1. Al4Se3S (P3m1), +1.6% biaxial strain in the (0001) plane: r²SCAN+D3(BJ) atomic volume 24.6 A^3/atom
2. Ti₂GaAl (P4/mmm): DFT-PBE atomic volume 16.0 A^3/atom
3. MgTiO3 (R3m): DFT-PBE (remark: doubtful: the cell isn't fully relaxed) atomic volume 12.0 A^3/atom; vs experiment: MgTiO3 (R-3): volume = 10.25 Å³/atom (diffraction)
4. Mg₃CdF₈ (Cmcm): DFT-PBEsol atomic volume 12.0 A^3/atom
5. Sn3GeO4 (Cm): rVV10 atomic volume 17.9 A^3/atom
6. Bi2Se3 (R-3m): GFN1-xTB (tight binding) atomic volume 24.5 A^3/atom; vs experiment: volume = 28.38 Å³/atom (diffraction)
7. PtSSe (P3̄m1), P-3m1 order with 12% unlike pairs: PBE+D3(BJ) atomic volume 18.4 A^3/atom
8. AuIn2 (Fm-3m): DFT-r2SCAN atomic volume 23.7 A^3/atom; vs experiment: volume = 22.91 Å³/atom (diffraction)
9. Sr₂TiSnO₆ (P4/mmm): MS2 atomic volume 12.7 A^3/atom
10. CaV₄O₈ (R3̄m): DFT-PBEsol atomic volume 12.0 A^3/atom
11. RuIrGeSi (P4mm): DFT-r2SCAN atomic volume 13.5 A^3/atom
12. Hf3Zr4C2N5 (I4mm): DFT-PBEsol atomic volume 11.9 A^3/atom
13. FeAlF₅ (Immm): vdW-DF2 atomic volume 12.7 A^3/atom; vs experiment: volume = 11.71 Å³/atom (diffraction)
14. sillimanite (Al₂SiO₅): MACE-MPA-0+D3(BJ) (machine-learned potential) atomic volume 10.5 A^3/atom; vs experiment: volume = 10.38 Å³/atom (298 K, diffraction)
15. PbSnSTe (Pmm2): DFT-PBEsol atomic volume 29.1 A^3/atom
16. Ba₂TiMoO₆ (P4/mmm): PET-MAD-S 1.6 (machine-learned potential) atomic volume 13.0 A^3/atom
17. RuCoNiSi₆ (I4mm): DFT-PBE atomic volume 13.7 A^3/atom
18. alpha-GaPO₄ (P3₁21), at 16 GPa: SevenNet-l3i5 (machine-learned potential) atomic volume 10.4 A^3/atom; vs experiment: GaPO4 (P3121) at ambient pressure: volume = 12.60 Å³/atom (173 K, diffraction)
19. MgHgZnS₃ (P3m1), -1.6% biaxial strain in the (0001) plane: DFT-PBEsol atomic volume 21.9 A^3/atom
20. Ti₈CN₃ (C222), at 4 GPa: DFT-PBEsol atomic volume 12.3 A^3/atom
21. Nb₃WMo₃ (R3m), +1% biaxial strain in the (0001) plane: PET-OMAD-S (machine-learned potential) atomic volume 16.9 A^3/atom
22. TiO2 (P3121), +1.6% uniaxial strain along [1-100]: DFT-PBEsol atomic volume 19.8 A^3/atom; vs experiment: unstrained TiO2 (P42/mnm): volume = 10.39 Å³/atom (300 K, diffraction)
23. rock salt YSb (Fm3̄m): DFT-PBE atomic volume 29.9 A^3/atom; vs experiment: volume = 29.28 Å³/atom (diffraction)
24. YSc₄In₃N₈ (Pm), -2% biaxial strain in the (001) plane: MACE-MPA-0 (machine-learned potential) atomic volume 12.1 A^3/atom